Calculated properties

AlAsGa₄PSb₃ in Cm (-1.5% strain applied along the [001] axis) was studied in DFT-PBE, where its unit cell dimension a equals 13.96 Å, its unit cell dimension b equals 4.241 Å, its lattice parameter c equals 10.20 Å, its ρ_calc equals 4.889 g/cm^3, its average nearest-neighbor distance ⟨d_NN⟩ equals 2.524 Å and its shortest As–neighbor distance in the first coordination shell equals 2.508 Å. Experimentally, unstrained SeZn (F-43m) has a density of 5.27 g/cm³ (Irtran 4). Experimentally, unstrained SeZn (zincblende, F-43m) has a = 5.67 Å (300 K). SeZn (+3% (111) biaxial strain) was studied in DFT-PBE, where its unit cell dimension a equals 5.820 Å, its ρ_calc equals 4.871 g/cm^3, its average nearest-neighbor distance ⟨d_NN⟩ equals 2.486 Å, its shortest Zn–neighbor distance in the first coordination shell equals 2.486 Å, its maximum first-shell Zn–neighbour separation r_max equals 2.532 Å and its relative change in the (111) interplanar spacing equals -1.727 %. LuGaPAs in Pmm2 was studied in DFT-PBEsol, where its unit cell dimension a equals 4.050 Å, its unit cell dimension b equals 4.127 Å, its lattice parameter c equals 6.101 Å, its ρ_calc equals 5.710 g/cm^3, its average nearest-neighbor distance ⟨d_NN⟩ equals 2.484 Å and its shortest Lu–neighbor distance in the first coordination shell equals 2.630 Å. Within DFT (LDA), AlAs₂In₂P in Cm (at 4.5 GPa) is found to have a unit cell dimension a of 13.38 Å, a unit cell dimension b of 4.053 Å, a lattice parameter c of 5.715 Å, a ρ_calc of 5.177 g/cm^3, an average nearest-neighbor distance ⟨d_NN⟩ of 2.397 Å and a shortest In–neighbor distance in the first coordination shell of 2.481 Å. Co₂FeNi₄ in R-3m was studied in DFT-PBEsol, where its unit cell dimension a equals 2.450 Å, its lattice parameter c equals 42.31 Å, its ρ_calc equals 9.252 g/cm^3 and its average nearest-neighbor distance ⟨d_NN⟩ equals 2.443 Å. Within rev-vdW-DF2, AlB₂Ga₃N₆ in Amm2 is found to have a unit cell dimension a of 6.619 Å, a unit cell dimension b of 2.901 Å, a lattice parameter c of 15.76 Å, a ρ_calc of 3.751 g/cm^3 and an average nearest-neighbor distance ⟨d_NN⟩ of 1.638 Å. When CSi (R3m) is measured, a = 3.073 Å (15R) and the density is 3.21 g/cm³ (15R). Within DFT-PBEsol, 15R-CSi is found to have a unit cell dimension a of 3.076 Å, a lattice parameter c of 37.75 Å, a ρ_calc of 3.228 g/cm^3, an average nearest-neighbor distance ⟨d_NN⟩ of 1.884 Å and a closest interatomic contact involving silicon of 1.883 Å. ZrWC2 in P-6m2 (-1.2% biaxial strain in the (0001) plane) was studied in DFT-PBEsol, where its unit cell dimension a equals 2.998 Å, its lattice parameter c equals 5.802 Å, its ρ_calc equals 11.00 g/cm^3, its average nearest-neighbor distance ⟨d_NN⟩ equals 2.219 Å, its shortest Zr–neighbor distance in the first coordination shell equals 2.343 Å and its maximum first-shell Zr–neighbour separation r_max equals 2.343 Å. GeSi7 in Pm (+2.4% uniaxial strain along [001]) was studied in DFT-r2SCAN, where its unit cell dimension a equals 6.346 Å, its unit cell dimension b equals 3.828 Å, its lattice parameter c equals 6.821 Å, its ρ_calc equals 2.698 g/cm^3, its average nearest-neighbor distance ⟨d_NN⟩ equals 2.368 Å and its shortest Ge–neighbor distance in the first coordination shell equals 2.391 Å. Within PBE+U, Ag₇KMn₂O₆ in C2/m is found to have a unit cell dimension a of 12.58 Å, a unit cell dimension b of 3.602 Å, a lattice parameter c of 11.12 Å and an angle between the a and c axes of the conventional cell of 94.70 deg. Within DFT-PBEsol, SrCaNb2O6 in P4/mmm is found to have a unit cell dimension a of 3.997 Å, a lattice parameter c of 7.993 Å, a ρ_calc of 5.324 g/cm^3 and an average nearest-neighbor distance ⟨d_NN⟩ of 2.158 Å. In experiments on Si2N2O (Cmc21), a = 8.891, b = 5.478, c = 4.83 Å (diffraction, on the paper's own axes). In experiments on unstrained Si2N2O (sinoite, Cmc21), the density is 2.84 g/cm³. Si2N2O in Cmc21 (-3% biaxial strain in the (010) plane) was studied in DFT-PBEsol, where its unit cell dimension a equals 8.653 Å, its unit cell dimension b equals 5.586 Å, its lattice parameter c equals 4.719 Å, its ρ_calc equals 2.917 g/cm^3, its average nearest-neighbor distance ⟨d_NN⟩ equals 1.655 Å and its shortest Si–neighbor distance in the first coordination shell equals 1.621 Å. AsNb₂P in Imm2 (-2.25% (001) biaxial strain) was studied in DFT (LDA), where its unit cell dimension a equals 3.260 Å, its unit cell dimension b equals 3.301 Å, its lattice parameter c equals 11.65 Å, its ρ_calc equals 7.724 g/cm^3, its average nearest-neighbor distance ⟨d_NN⟩ equals 2.505 Å and its shortest P–neighbor distance in the first coordination shell equals 2.489 Å. InGaTeSe in Ima2 (-1% uniaxial strain along [100]) was studied in DFT-r2SCAN, where its unit cell dimension a equals 6.456 Å, its unit cell dimension b equals 8.423 Å, its lattice parameter c equals 8.386 Å, its ρ_calc equals 5.697 g/cm^3, its average nearest-neighbor distance ⟨d_NN⟩ equals 2.683 Å and its shortest In–neighbor distance in the first coordination shell equals 3.228 Å. Within DFT-PBE, Ge₃Ni₄Si in Pm (+2% (010) biaxial strain) is found to have a unit cell dimension a of 5.462 Å, a unit cell dimension b of 3.339 Å, a lattice parameter c of 5.916 Å, a ρ_calc of 7.399 g/cm^3, an average nearest-neighbor distance ⟨d_NN⟩ of 2.349 Å and a shortest Si–neighbor distance in the first coordination shell of 2.290 Å. In experiments on unstrained O3SrTi (I4/mcm), a = 5.511, c = 7.796 Å (diffraction). In experiments on unstrained O3SrTi (Pm-3m), the density is 5.12 g/cm³ (293 K). Within DFT-PBEsol, tetragonal O₃SrTi (+1.5% (001) biaxial strain) is found to have a unit cell dimension a of 5.578 Å, a lattice parameter c of 7.740 Å, a ρ_calc of 5.060 g/cm^3, an average nearest-neighbor distance ⟨d_NN⟩ of 2.102 Å, a shortest O–neighbor distance in the first coordination shell of 1.935 Å and a maximum first-shell O–neighbour separation r_max of 1.975 Å.